Simulation summary

With TM, we obtain for CaFeMnP2 [I-4m2, #119] a ΔHf of -0.8 eV per atom.
Calculations on Ta2Nb2CN [Pm, #6] with GGA-PBEsol yield a ΔHf of -0.8 eV per atom.
With HSE, we obtain for Cu4AlSn [F-43m, #216] (remark: doubtful: it includes the strain energy of another functional's geometry) a ΔHf of 0.0 eV per atom.
With PET-OMAD-S (machine-learned potential), we obtain for ScZn2 [P-3m1, #164] a ΔHf of -0.3 eV per atom.
With r²SCAN, we obtain for Hf2TiAu9 [P-3m1] a ΔHf of -0.2 eV per atom.
Calculations on Ga6P2AsSb3 [P3m1] with SevenNet-l3i5 (machine-learned potential) yield a ΔHf of -0.2 eV per atom.
With DFT-LDA, we obtain for RuCuAl2 [Cmme, #67] a ΔHf of -0.5 eV per atom.
With SOGGA, we obtain for Ba2Au [P-3m1] a ΔHf of -0.4 eV per atom.
Calculations on HgPbSn2S3Se [Pm, #6] with SOGGA yield a ΔHf of -0.4 eV per atom.
Calculations on Ti5WIn2 [I4/mmm] with r²SCAN yield a ΔHf of -0.2 eV per atom.
Calculations on K2TeS2 [Cmc21, #36] with HSE yield a ΔHf of -0.9 eV per atom.
With GGA-PBEsol, we obtain for YTiPdCu [F-43m, #216] a ΔHf of -0.3 eV per atom.
Calculations on TaNiGe [Pnma, #62] with GGA-PBEsol yield a ΔHf of -0.5 eV per atom.
Calculations on Rh4NiIrAl6 [I4/mmm] with TPSS (remark: doubtful: it includes the strain energy of another functional's geometry) yield a ΔHf of -1.0 eV per atom.
Calculations on Ga3AlAsP3 [Pmm2, #25] with vdW-DF3-opt2 yield a ΔHf of -0.4 eV per atom.
With r²SCAN, we obtain for Hf2CSn MAX phase [P63/mmc, #194] a ΔHf of -0.9 eV per atom.
With r²SCAN+rVV10, we obtain for CuPd2In3 [P-3m1] a ΔHf of -0.4 eV per atom.
With rev-vdW-DF2, we obtain for SnTeH2 [R-3m] a ΔHf of 0.4 eV per atom.
With PET-OMat-S (machine-learned potential), we obtain for VTaNb [P3m1, #156] a ΔHf of 0.1 eV per atom.
With r²SCAN, we obtain for CSi5 [P3m1, #156] a ΔHf of 0.3 eV per atom.
Calculations on RhNi3Zn4 [P4/mmm, #123] with HSE yield a ΔHf of -0.4 eV per atom.
With BLYP, we obtain for beta-Nb2N (remark: doubtful: it includes the strain energy of another functional's geometry) a ΔHf of -0.8 eV per atom. As measured, it has a formation enthalpy of -255.6 kJ/mol (298.15 K, combustion bomb calorimetry).
Calculations on LiScSSe [P3m1] with WC yield a ΔHf of -1.8 eV per atom.
With r²SCAN-L, we obtain for Ca6Ni3Pd2Rh [Immm, #71] a ΔHf of -0.2 eV per atom.